FeAlF5 [Immm] was studied in PBEsol+U+V (U and V by linear response), where its band gap by PBEsol+U+V equals 5.40 eV.
Within PBEsol+U+V (U and V by linear response), orthorhombic YVO3 (element: V) is found to have a band gap by PBEsol+U+V of 3.36 eV. In experiments on it, the optical gap is 1.6 eV (at a low temperature, by spectroscopic ellipsometry, on a single crystal).